{"compound": "ruthenium germanide (Ru2Ge3)", "space_group": "No. 60", "system": "F interstitial", "method": "r2SCAN", "remark": "with the framework broken", "F–host binding energy for a single guest atom [eV]": -0.23}
{"compound": "Ca2Si5N8", "space_group": "No. 9", "method": "r2SCAN's harmonic phonons", "fixed-lattice zero-point renormalisation (ZPR) of the bandgap using r2SCAN phonons [meV]": -451, "ΔEg(300 K) at fixed lattice parameters with r2SCAN phonons [meV]": -537}
{"compound": "magnesium zinc tin arsenide (MgZnSn2As4)", "space_group": "No. 82", "system": "(103) slab", "method": "r2SCAN+rVV10", "surface energy σ [J/m2]": 0.85}
{"compound": "gallium aluminum oxide (Ga2Al4O9)", "space_group": "No. 165", "system": "ion: O, by: vacancy, directions: 1", "method": "r2SCAN (on a learned potential's structures, which DFT didn't relax again where its forces were small, with any size correction from that potential's own relaxations)", "V_O hopping barrier E_mig for the easiest percolating pathway [eV]": 1.48}
{"compound": "KTlS", "space_group": "P21/m", "method": "r2SCAN+rVV10", "shear modulus G [GPa]": 10, "E [GPa]": 27}
{"compound": "hexagonal perovskite Ba5Ta4O15", "method": "r2SCAN", "electron polaron level depth (E_CBM − ε_pol) [eV]": 0.87, "electron self-trapping energy [eV]": 0.19}
{"compound": "Ga15Mo8BO48", "space_group": "Fmm2", "method": "r2SCANh", "ΔHf [eV/atom]": -1.98}
{"compound": "indium titanium nitride (In2Ti5N3)", "space_group": "No. 166", "system": "(01-12) slab", "method": "RPBE", "Ead of N using RPBE [eV]": -1.00}
{"compound": "hafnium copper nitride (Hf4CuN2)", "space_group": "No. 194", "method": "r2SCAN", "V/N [Å3/atom]": 15.1}
{"compound": "LiBiSi2O6", "space_group": "C2/c", "method": "DD-r2SCANH with spin-orbit coupling", "calculated VBM–CBM gap [eV]": 5.99}
{"compound": "Sr-Mg-Au compound Sr3MgAu3", "space_group": "No. 12", "system": "(201) slab", "method": "r2SCAN", "surface energy σ [J/m2]": 0.63}
{"compound": "Fe-Ga compound Fe8Ga", "space_group": "No. 139", "method": "r2SCAN", "net magnetic moment μ [μB/atom]": 2.32}
{"compound": "Ge4SeS3", "space_group": "No. 2", "system": "neutral S vacancy defect", "method": "r2SCAN", "vacancy-induced change in total magnetic moment [Bohr magnetons]": 0.00}
{"compound": "Sc6SiS4", "space_group": "C2/m", "method": "r2SCAN", "ΔHf [eV/atom]": -1.69}
{"compound": "Ca3GeH2", "space_group": "No. 63", "method": "HSE06", "calculated smallest direct band-gap energy Eg,dir [eV]": 0.80, "calculated band gap in the presence of spin-orbit coupling [eV]": 0.79}
{"compound": "thulium indium telluride (Tm2InTe)", "space_group": "No. 63", "method": "r2SCAN", "crystallographic density Dx [g cm⁻³]": 8.82, "energy above the convex hull of competing phases [meV per atom]": -23, "DOS at EF [per eV per atom]": 0.46}
{"compound": "nickel iridium silicide (NiIr3Si2)", "space_group": "No. 115", "method": "r2SCAN", "r.m.s. velocity on the Fermi surface [10⁵ m/s]": 6.97, "intraband plasma frequency for a-axis polarisation [eV]": 7.10, "plasma frequency along the b axis [eV]": 7.10, "ωp,c [eV]": 6.42}
{"compound": "Sn2GeSi", "space_group": "No. 122", "system": "Li interstitial", "method": "a hydrogen-like model (on r2SCAN's band mass)", "remark": "a hydrogen-like estimate", "defect donor level below the conduction band edge [eV]": 0.00, "distance of the deepest charge transition level from the closer band edge [eV]": 0.00}
{"compound": "S phase (MgCuAl2)", "system": "(010) slab", "method": "r2SCAN", "surface energy σ [J/m2]": 1.15}
{"compound": "barium magnesium silicide (Ba2Mg3Si4)", "space_group": "No. 12", "method": "r2SCAN", "shear modulus G [GPa]": 36, "E [GPa]": 87}
{"compound": "K-Pd-Sn compound KPdSn3", "space_group": "No. 107", "method": "r2SCAN", "calculated VBM–CBM gap [eV]": 0.00}
{"compound": "sodium zirconium nitride (NaZr3N4)", "space_group": "No. 221", "system": "neutral N vacancy defect", "method": "r2SCAN", "vacancy-induced change in total magnetic moment [Bohr magnetons]": 0.88}
{"compound": "tetragonal TlInTe2", "space_group": "No. 140", "method": "r2SCAN", "compression modulus [GPa]": 23, "experimental value": "bulk modulus = 19.4 GPa (tetragonal TlSe-type (B37), powder, high-pressure synchrotron XRD)"}
{"compound": "inverse spinel MgGa2O4", "space_group": "No. 74", "system": "H interstitial", "method": "r2SCAN", "remark": "may include the filling of a band", "H–host binding energy for a single guest atom [eV]": -2.23}
{"compound": "potassium gold oxide (KAuO)", "space_group": "No. 139", "method": "r2SCAN+U", "crystallographic density Dx [g cm⁻³]": 6.44}
{"compound": "barium gallium selenide (BaGa2Se4)", "space_group": "No. 125", "method": "r2SCAN+rVV10", "crystallographic density Dx [g cm⁻³]": 4.94, "atomisation energy per atom [eV/atom]": 4.00, "experimental value": "BaGa2Se4 (SrAl2Se4 type, Cccm): density = 4.78 g/cm³ (directly measured density)"}
{"compound": "manganese chromium oxide (Mn2CrO4)", "space_group": "No. 15", "method": "HSE06", "largest site-resolved magnetic moment [Bohr magnetons]": 4.02, "magnetic polarization J [T]": 0.00, "lowest energy among non-FM spin configurations, referenced to FM [meV per magnetic atom]": -47, "experimental value": "Mn2CrO4 (spinel): saturation moment per atom = 0.154 μB"}
{"compound": "titanium niobium carbide (Ti5NbC4)", "space_group": "No. 12", "system": "C self-interstitial", "method": "r2SCAN", "C–host binding energy for a single guest atom [eV]": 2.51, "relaxation volume Ω_rel of an interstitial carbon atom [Å^3]": 1.7, "M_tot(host cell + one C atom) − M_tot(host cell) [Bohr magnetons]": -2.46}
{"compound": "Ca-Ir compound Ca5Ir", "space_group": "No. 62", "system": "(010) slab", "method": "r2SCAN", "remark": "on (010), next to Ca and Ir", "activation barrier Ea for N2(ads) dissociation calculated with the r2SCAN functional [eV]": 1.27, "EFS(N2 dissociation, adjacent fragments, r²SCAN) [eV]": -2.24}
{"compound": "Rb3Y(BO3)2", "space_group": "No. 164", "method": "r2SCAN", "V/N [Å3/atom]": 16.1}
{"compound": "beryllium zinc tin arsenide (BeZnSn2As4)", "space_group": "No. 82", "method": "DD-r2SCANH with spin-orbit coupling", "calculated VBM–CBM gap [eV]": 1.04}
{"compound": "CaAl(HAsO4)(AsO4)·2H2O", "space_group": "No. 4", "method": "r2SCAN+rVV10", "crystallographic density Dx [g cm⁻³]": 2.90, "energy above the convex hull of competing phases [meV per atom]": 45, "atomisation energy per atom [eV/atom]": 4.53}